First-principles data

compound & space group & functional & remark & bulk over shear modulus & longitudinal sound speed [km/s] & transverse sound speed [km/s] & mean sound speed [km/s] & Debye temperature [K] & minimum lattice thermal conductivity [W/(m K)] & observed \\
\hline
monoclinic Y$_{6}$Ge$_{2}$AsS$_{3}$ & C2/m, monoclinic & r²SCAN & metallic, and in good metals electrons carry most of the heat & 1.45 & 5.53 & 3.31 & 3.66 & 381 & 0.83 & - \\
monoclinic WGd$_{2}$O$_{6}$ & P2/c, monoclinic & r²SCAN & - & 2.16 & 5.48 & 2.93 & 3.28 & 416 & 1.1 & - \\
orthorhombic RePr$_{3}$O$_{7}$ & Cmcm, orthorhombic & r²SCAN & - & 2.02 & 5.54 & 3.03 & 3.37 & 413 & 1.1 & - \\
FePd3 & Imm2 & r²SCAN & metallic, and in good metals electrons carry most of the heat & 3.52 & 4.75 & 2.15 & 2.43 & 297 & 0.85 & - \\
NaZr2(PO4)3 & R-3c & r²SCAN & - & 1.89 & 7.12 & 3.97 & 4.42 & 542 & 1.4 & - \\
orthorhombic PtTi & Pnma, orthorhombic & r²SCAN & metallic, and in good metals electrons carry most of the heat & 3.09 & 4.62 & 2.20 & 2.47 & 291 & 0.79 & - \\
monoclinic Pb$_{3}$Cu$_{3}$P$_{4}$O$_{16}$ & C2/c, monoclinic & r²SCAN & - & 2.19 & 4.45 & 2.37 & 2.65 & 331 & 0.90 & - \\
rhombohedral Zn$_{8}$Mg$_{3}$Sc & R3m, rhombohedral & r²SCAN & metallic, and in good metals electrons carry most of the heat & 1.61 & 5.12 & 2.98 & 3.31 & 390 & 0.96 & - \\
tetragonal GaIrRhLa$_{2}$ & P4/nmm, tetragonal & r²SCAN & metallic, and in good metals electrons carry most of the heat & 2.46 & 3.73 & 1.92 & 2.15 & 221 & 0.50 & - \\
tetragonal Zn$_{2}$Ir$_{4}$TiMg & P4/mmm, tetragonal & r²SCAN & metallic, and in good metals electrons carry most of the heat & 2.18 & 4.94 & 2.63 & 2.94 & 363 & 0.97 & - \\
Mn3RuN & Pmmm & r²SCAN & metallic, and in good metals electrons carry most of the heat & 1.46 & 5.98 & 3.58 & 3.96 & 517 & 1.4 & - \\
tetragonal Zn$_{5}$Ba$_{2}$Si$_{3}$ & P4mm, tetragonal & r²SCAN & metallic, and in good metals electrons carry most of the heat & 1.47 & 4.67 & 2.79 & 3.09 & 335 & 0.76 & - \\
trigonal Ta$_{4}$Ca$_{5}$O$_{15}$ & P$\bar{3}$c1, trigonal & r²SCAN & - & 1.86 & 6.45 & 3.61 & 4.02 & 517 & 1.4 & - \\
orthorhombic elemental gallium & Cmcm, orthorhombic & r²SCAN & metallic, and in good metals electrons carry most of the heat & 2.90 & 3.77 & 1.83 & 2.06 & 233 & 0.60 & Ga (Cmce): mean speed of sound = 2.965 km/s (single crystal, 4.2 K); Ga (phase not stated): Debye temperature = 320 K (calorimetric, from low-temperature heat capacity) \\
triclinic HgAgI$_{2}$ & P$\bar{1}$, triclinic & r2SCAN+rVV10 & - & 2.92 & 1.90 & 0.92 & 1.04 & 95 & 0.20 & - \\
orthorhombic SnZr$_{2}$La & Cmcm, orthorhombic & r²SCAN & metallic, and in good metals electrons carry most of the heat & 1.90 & 4.17 & 2.32 & 2.58 & 253 & 0.53 & - \\